[linear response in r2SCAN] rhombohedral AlTa3Zr2 (space group R-3c): λ = 0.87
[PBEsol] ScNiGa5 (space group P4/mmm): smallest principal value of the phonon-limited resistivity tensor at 300 K = 11.22 μΩ·cm, electrical resistivity anisotropy ratio (max/min) = 2.36, 300 K nanowire resistivity for a square cross section 8 nm on a side = 21.3 μΩ·cm
[rev-vdW-DF2] α-SnSe (space group Pnma): magnetization M = 0.00 Bohr magnetons per atom
[r2SCAN+rVV10] orthorhombic Nb2O6Sr (space group Pbcn): magnetization M = 0.00 Bohr magnetons per atom
[r2SCAN] LaBiI2F (space group P-3m1): crystallographic density D_x = 6.00 g/cm^3, ΔE vs. competing phases = 15 meV per atom, cohesion energy = 4.07 eV atom⁻¹
[r2SCAN] orthorhombic B4Mn2Ta (space group Immm): crystallographic density D_x = 8.99 g/cm^3, ΔE vs. competing phases = -13 meV per atom, cohesion energy = 6.20 eV atom⁻¹, DOS at the Fermi level = 0.24 per eV per atom
[r2SCAN] cubic AlHTi3 (space group Pm-3m): magnetization M = 0.00 Bohr magnetons per atom
[r2SCAN+rVV10] tetragonal Cl2Pu (space group P42/mnm): largest site-resolved magnetic moment = 5.26 μB, saturation magnetization = 0.77 T, E(lowest non-FM order) − E(FM) = 25 meV per magnetic atom
[r2SCAN] tetragonal MoO6Sr2Zn (space group I4/m): average volume per atom = 12.4 Å3/atom; vs experiment: volume 12.46 Å³/atom (diffraction)
[r2SCAN] trigonal B2BaO8Si2 (space group P321): static ε_r = 7.5
[r2SCAN] orthorhombic K2O (space group Pnma): crystallographic density D_x = 2.64 g/cm^3, ΔE vs. competing phases = 28 meV per atom, cohesion energy = 2.65 eV atom⁻¹; vs experiment: K2O (Fm-3m): cohesive energy 188.8 kcal/mol, or 2.729 eV per atom (experimental atomization energy per formula unit); K2O (cubic, Fm-3m): density 2.3 g/cm³
[r2SCAN+rVV10] orthorhombic CsCuO2 (space group Cmcm): crystallographic density D_x = 4.65 g/cm^3, ΔE vs. competing phases = 11 meV per atom, cohesion energy = 3.81 eV atom⁻¹
[phonons alone in PBEsol, at 300 K] KHgBi (space group F-43m): electron mean free path λ (300 K) = 13.9 nm
[r2SCAN] orthorhombic CaLuNi (space group Pmmn): formation enthalpy = -0.27 eV atom⁻¹
[r2SCAN with spin-orbit coupling] RbPb2SbTe (space group R3m): valence-band-edge spin splitting calculated with r²SCAN = 93 meV, r2SCAN Rashba coefficient α_R at the valence band maximum = 1.45 eV Å, r2SCAN share of the spin texture along one axis near the VBM = 50 %, conduction-band-edge spin splitting calculated with r²SCAN = 11 meV, Rashba parameter at the conduction band minimum (r2SCAN) = 1.00 eV Å
[r2SCAN+rVV10] rhombohedral Cl6LiU (space group R-3): average volume per atom = 25.4 Å3/atom
[HSE06] gamma-GeSe4Sr2: theoretical band gap = 2.75 eV; vs experiment: band gap 2.0 eV (optical)
[r2SCAN+rVV10, from the Fermi surface] hexagonal B2LaRh3 (space group P6/mmm): ⟨ħω_p⟩ = 5.04 eV
[isotropic Eliashberg theory in r2SCAN] tetragonal La2PbPd2 (space group P4/mbm): superconducting T_c within the isotropic approximation to Eliashberg theory = 0.3 K
[PBEsol] cubic CoH6Mg2 (space group Fm-3m): average volume per atom = 7.0 Å3/atom
[r2SCAN+rVV10] MgI3(SCN) (space group Pmn21) (remark: without LO-TO splitting): ω_max(Γ) = 2235 cm⁻¹
[r2SCAN+rVV10, at 0 K, by one route] δ-AlHO2 (space group Pmn21): spontaneous polarization P_s = 21.7 μC cm⁻²
[PBEsol, for the best-conducting or the mean polarisation] SrTl2In2 (space group I4/mmm), wavelength: 300, thickness: 10: lowest plasmon energy for the most conductive or the average polarisation = 9.90 eV
[PBEsol] CsCl-type LuMg: superconducting coherence length in the clean limit = 2901 nm, λ⟨ω²⟩ = 98 meV², intrinsic London penetration depth = 50 nm, ω_ln = 10.2 meV
[r2SCAN] tetragonal Br2PSbZn4 (space group I-4): magnetization M = 0.00 Bohr magnetons per atom
[r2SCAN] trigonal B4Hf3Sn2Ti (space group P3m1): electron-phonon resistivity at 300 K = 9.4 μΩ·cm
[HSE06] Ba3PI3 (space group Pm-3m): theoretical band gap = 1.38 eV
[r2SCAN] LiTl2GaF6 (space group Fm-3m) (remark: without LO-TO splitting): ω_max(Γ) = 496 cm⁻¹
[the Bethe-Salpeter equation (on r2SCAN's bands)] trigonal CsCu3O2 (space group P-3m1): BSE binding energy of the lowest singlet exciton = 0.489 eV, first bright exciton energy above S_1 = 123 meV, total oscillator strength of the lowest bright exciton = 2.08 per nm³, f_osc (first bright exciton, optimal polarization) = 3.1 per nm³, singlet–triplet energy gap ΔE_ST = 252.8 meV
[r2SCAN+rVV10] rhombohedral NaSbTe2 (space group R-3m): average volume per atom = 31.1 Å3/atom
[r2SCAN] orthorhombic CoPTa (space group Pnma): magnetization M = 0.24 Bohr magnetons per atom
[r2SCAN] cubic CsLiMoO4 (space group F-43m): crystallographic density D_x = 3.34 g/cm^3, ΔE vs. competing phases = 7 meV per atom, cohesion energy = 5.07 eV atom⁻¹